DFT results

[AM05] double perovskite WMgBa₂O₆: calculated band gap = 2.80 eV
[DFT (PBEsol)] InScN₂ (space group No. 156), -2% biaxial strain in the (0001) plane: mean atomic volume = 14.5 Å³/atom
[DFT (PBEsol)] Co₆NbTa (space group No. 187): mean atomic volume = 11.5 Å³/atom
[SCAN] α-GeTe (space group R3m): formation energy per atom = -0.04 eV per atom; vs measured: formation enthalpy = -7.8 kcal/mol (298 K)
[DFT (PBE)] tetragonal ZrH₂, at 8 GPa: in-plane ρ0 × λ (⊥ c) = 19.84 10⁻¹⁶ Ω m², ρλ figure of merit for c-axis transport = 18.49 10⁻¹⁶ Ω m²
[PET-OMat-S (machine-learned potential)] 2H-CuAlO2 (space group P63/mmc): orientation-averaged phonon thermal conductivity at 300 K = 44.94 W/(m K), lattice contribution to the thermal conductivity normal to the c axis at 300 K = 43.45 W/(m K), c-axis κ_lat at 300 K = 47.92 W/(m K), directionally averaged lattice thermal conductivity at 300 K without isotope scattering = 45.52 W/(m K); vs measured: CuAlO2 (delafossite, R-3m): thermal conductivity = 3.5 W/(m K) (298 K)
[PET-OMAD-S (machine-learned potential)] zinc blende ZnS (space group No. 216): polycrystalline shear modulus in the Voigt-Reuss-Hill approximation = 33.33 GPa, VRH Young's modulus = 87.20 GPa, c11 = 102.4 GPa, c12 = 62.39 GPa, c44 = 46.96 GPa, νH = 0.308; vs measured: shear modulus = 33 GPa (cubic, polycrystal, 293 K, isotropic average from single-crystal data), Young's modulus = 74.5 GPa (zinc blende), C11 = 104 GPa (cubic, single crystal), C12 = 62.7 GPa (zinc blende), C44 = 46.1 GPa (at room temperature, on a single crystal), Poisson's ratio = 0.29 (sphalerite, CVD material)
[DFT (PBEsol)] AlB2-type ScB₂, at 5 GPa: average DOS within approximately ±0.2 eV of the Fermi level = 0.302 states/eV per atom, Fermi velocity averaged over the Fermi surface = 6.145 10⁵ m/s, polycrystalline shear modulus in the Voigt-Reuss-Hill approximation = 213.8 GPa, VRH Young's modulus = 484.2 GPa, c11 = 544.8 GPa, c12 = 60.13 GPa; vs measured: ScB2 (P6/mmm) at ambient pressure: Young's modulus = 480 GPa (experiment quoted from Levchenko et al.)
[PET-OMat-S (machine-learned potential)] Ag₂CoTi (space group No. 99): mean atomic volume = 15.8 Å³/atom
[optB88-vdW] WAs₂ (space group No. 12), on the lattice of NbAs2: average DOS within approximately ±0.2 eV of the Fermi level = 0.453 states/eV per atom
[rSCAN] zinc blende CdS, at 1 GPa: mean atomic volume = 24.8 Å³/atom; vs measured: CdS (F-43m) at ambient pressure: volume = 24.81 Å³/atom (diffraction)
[DFT (PBEsol)] B2 AlCo, +2.25% uniaxial strain along [110], other dimensions held: frequency of the lowest Γ-point optical mode (negative values denote imaginary frequencies) = 310.4 cm^-1, electron-phonon interaction constant lambda = 0.068, mean free path le of conduction electrons at 300 K = 59.15 nm
[PET-MAD-S 1.6 (machine-learned potential)] AlRu₂W (space group No. 225): frequency of the lowest Γ-point optical mode (negative values denote imaginary frequencies) = 133.9 cm^-1
[DFT (PBE)] B2 AlRu (space group No. 221): mean atomic volume = 13.5 Å³/atom; vs measured: volume = 13.39 Å³/atom (diffraction)
[DFT (PBEsol)] HfTiCO (space group No. 123), on the lattice of TiHfCN: in-plane ρ0 × λ (⊥ c) = 7.636 10⁻¹⁶ Ω m², ρλ figure of merit for c-axis transport = 9.230 10⁻¹⁶ Ω m²
[DFT (PBEsol)] Al₂CuIr (space group No. 123): elastic Debye temperature θD = 409.5 K
[DFT (LDA)] RuNiAl2 (space group P4/mmm) (remark: doubtful: it includes the strain energy of another functional's geometry): formation energy per atom = -0.69 eV per atom
[PET-OMAD-S (machine-learned potential)] calcite CaCO₃, -0.8% biaxial strain in the (0001) plane: mean atomic volume = 12.1 Å³/atom; vs measured: unstrained CaCO3 (R-3c): volume = 12.25 Å³/atom (295 K, diffraction)
[DFT (r2SCAN)] NaNCS (space group No. 160): calculated band gap = 4.13 eV
[DFT (r2SCAN)] GaAlSb2 (space group P-4m2), +1.2% biaxial strain in the (001) plane: orientationally averaged effective hole mass (harmonic average) = 0.121 m₀, strain energy per atom = 2.217 meV atom⁻¹, mean in-plane stress σ∥ (positive = tensile) = 1.025 GPa
[MEAM (force field)] cubic NbC, -0.8% biaxial strain in the (001) plane: strain energy per atom = 2.849 meV atom⁻¹, mean in-plane stress σ∥ (positive = tensile) = -4.894 GPa
[DFT (PBEsol)] theta-CuAl₂, at 3 GPa: mean atomic volume = 14.1 Å³/atom; vs measured: CuAl2 (I4/mcm) at ambient pressure: volume = 14.96 Å³/atom (diffraction)
[DFT (LDA)] L10 AlTi: average DOS within approximately ±0.2 eV of the Fermi level = 0.909 states/eV per atom, Fermi velocity averaged over the Fermi surface = 3.699 10⁵ m/s, Drude plasma energy ħω_p averaged over directions = 4.924 eV, intraband plasma frequency ωp (E ∥ ab) = 5.121 eV, ħω_p,c = 4.506 eV, orientation-averaged ρλ product = 8.594 10⁻¹⁶ Ω m²
[DFT (PBEsol)] Ca₃SrS₄ (space group No. 221): polycrystalline shear wave velocity = 3.651 km/s, elastic Debye temperature θD = 419.7 K